Compound & Symmetry & System & Method & Remark & Result & experiment \\
\hline
TiTaC$_{2}$ & R$\bar{3}$m & +3.6% shear deformation between [11$\bar{2}$0] and [0001] & DFT (LDA) & - & density of states within about 0.2 eV of the Fermi level 0.295 states/eV per atom; mean Fermi velocity 6.715 10⁵ m/s & - \\
Sb2Br2ClI3 & - & sheet & HSEsol & doubtful & electron affinity 4.03 eV & - \\
2H-Si & - & +2.4% [1$\bar{1}$00] uniaxial strain, lateral dimensions fixed & DFT-PBE & without LO-TO splitting & top optical phonon 490 cm-1 & unstrained Si (4-layer polytype, P63/mmc): highest zone-centre phonon 516 cm⁻¹ (powder, Raman at room temperature) \\
Hf$_{4}$Sn$_{2}$SiGeO$_{16}$ & Pmmm & -1% uniaxial strain parallel to [010] & DFT-PBE & - & mean electron mass 0.35 m_e & - \\